Computed values

formula  space group  case  theory  remark  highest Γ-point phonon frequency [1/cm]  lab value
ScAlIn2N4  P2/m  -2% biaxial strain in the (001) plane  GGA-PBE  without LO-TO splitting  642  -
otavite (cadmium carbonate)  -  -  MACE-MPA-0 (machine-learned potential)  without LO-TO splitting  1350  highest zone-centre phonon 1393 cm⁻¹ (powder, Raman at ambient conditions)
CdZnSSe  P3m1  on the lattice of MgZnSSe  DFT-LDA  without LO-TO splitting  358  -
CdZnTe$_{2}$  No. 160  P = 1 GPa  PET-OMat-S (machine-learned potential)  without LO-TO splitting  171  -
HgSnSeTe  No. 160  -  SevenNet-l3i5 (machine-learned potential)  without LO-TO splitting  108  -
TaVMo  No. 156  -  MACE-MPA-0 (machine-learned potential)  without LO-TO splitting  229  -
B1 zirconium nitride  -  under uniaxial strain of +1.5% in the [001] direction  optB88-vdW  without LO-TO splitting  482  -
AlBN2  Cm  +0.8% biaxial strain in the (100) plane  GGA-PBEsol  without LO-TO splitting  1114  -
AlBAsSb  No. 160  -  PET-OMat-S (machine-learned potential)  without LO-TO splitting  670  -
β′-MgAg  -  -  GGA-PBE  without LO-TO splitting  195  -
NaIO$_{2}$Cl$_{2}$  No. 63  -  SevenNet-0 (machine-learned potential)  without LO-TO splitting  807  -
PbNbAsO6  P312  -  GGA-PBE  without LO-TO splitting  704  -
HfNbC2  P4/mmm  -  GGA-PBEsol  without LO-TO splitting  645  -
bismuth sulfide  -  atomically thin sheet, in-plane strain: +1.2%, biaxial  SevenNet-0 (machine-learned potential)  without LO-TO splitting  239  -
OsRu$_{3}$As$_{8}$  No. 12  -  PET-OMat-S (machine-learned potential)  without LO-TO splitting  300  -
TiTaC$_{2}$  No. 59  -  PET-MAD-S 1.6 (machine-learned potential)  without LO-TO splitting  631  -
HfTaC$_{2}$  No. 123  P = 10 GPa  GGA-PBE  without LO-TO splitting  656  -
AgAu$_{2}$In  No. 216  -  r2SCAN meta-GGA  without LO-TO splitting  128  -
RbBiRu$_{2}$O$_{6}$  No. 123  -  MACE-MPA-0 (machine-learned potential)  without LO-TO splitting  700  -
gamma-gallium selenide  No. 160  -2% (0001) biaxial strain  PBE+D3(BJ)  without LO-TO splitting  318  unstrained GaSe (γ, R3m): highest zone-centre phonon 307.4 cm⁻¹ (single crystal, 298 K, A1 mode, Raman scattering)
antiperovskite Sc3InN  Pm-3m  -  PET-OMat-S (machine-learned potential)  without LO-TO splitting  466  -
cubic CsHgCl3  Pm-3m  +0.75% uniaxial strain along [110]  PBEsol+D3  without LO-TO splitting  242  -
NiAl$_{2}$  No. 71  -2.4% (001) biaxial strain  GGA-PBE  without LO-TO splitting  430  -
GaB$_{2}$N$_{2}$P  No. 156  P = 10 GPa  DFT-LDA  without LO-TO splitting  1147  -